| Formula | Symmetry | Case | expt. | Method | Remark | Formation energy [eV/atom] |
|---|---|---|---|---|---|---|
| rutile PbO2 | - | - | formation enthalpy = -277 kJ/mol (rutile, 298 K) | MACE-MPA-0 (machine-learned potential) | - | -1.00 |
| Bi1 Cu1 S1 | P1 | - | - | PET-OMat-S (machine-learned potential) | - | -0.11 |
| C2 Ca1 Co1 Fe1 | I-4m2 | - | - | DFT-LDA | - | -0.27 |
| Cd4 Fe1 Hf1 | F-43m | - | - | GGA-PBEsol | not the ground state; doubtful | 0.37 |
| Mo1 Pt5 | P-62m | - | - | r2SCAN meta-GGA | - | -0.18 |
| Pt2Sn3 | P21/m | - | - | MS-PBEl | doubtful: it includes the strain energy of another functional's geometry | -0.48 |
| Cd2 Hg1 S4 Sn1 | I-42m | - | - | rMS-RPBEl | - | -0.29 |
| Bi2 O7 Ta2 | Fd-3m | - | - | optB86b-vdW | doubtful: it includes the strain energy of another functional's geometry | -2.20 |
| Ti2InAl | P4/mmm | - | - | vdW-DF3-opt2 | doubtful: it includes the strain energy of another functional's geometry | -0.30 |
| As1 In2 Sn1 | P63/mmc | - | - | GGA-PBEsol | - | -0.01 |
| Mg1 Pb2 S3 | I4/mmm | - | - | DFT-LDA | doubtful: it includes the strain energy of another functional's geometry | -0.83 |
| Ga1 Pb1 Pt4 Y2 | P-3m1 | - | - | PET-OMat-S (machine-learned potential) | - | -0.90 |
| Co1 Cu6 Ni1 | Cmmm | - | - | HSE06 hybrid DFT | doubtful: it includes the strain energy of another functional's geometry | 0.05 |
| MoNiCu5 | Cm | - | - | HSE06 hybrid DFT | doubtful: it includes the strain energy of another functional's geometry | 0.26 |
| C2 K1 O6 Tl1 | R-3 | - | - | r2SCAN meta-GGA | - | -1.48 |
| F1 H4 In1 Na2 O4 | P4/nmm | - | - | GGA-PBEsol | - | -1.51 |
| Ba2 Bi1 Sb1 Zn1 | Cmc21 | - | - | SG4 | doubtful: it includes the strain energy of another functional's geometry | -0.75 |
| Ca1 Ge1 O8 S2 | R-3m | - | - | SCAN | doubtful: it includes the strain energy of another functional's geometry | -1.83 |
| SrGe2Br6 | C2/m | - | - | HSE06 hybrid DFT | doubtful: it includes the strain energy of another functional's geometry | -1.17 |
| Ru1 Si1 Zr1 | Ima2 | - | - | GGA-PBEsol | - | -0.99 |
| CrPd8 | I4/mmm | spins ferromagnetic | - | GGA-PBEsol | - | -0.04 |
| Cl6 Mg1 Sr2 | C2/m | - | - | PET-OMat-S (machine-learned potential) | - | -2.39 |
| Co1 Ni2 Pt1 | I-4m2 | - | - | r2SCAN meta-GGA | - | -0.09 |
| NiAs-type PtSb | - | - | formation enthalpy = -105 kJ/mol (298.15 K, direct synthesis calorimetry) | r2SCAN meta-GGA | - | -0.43 |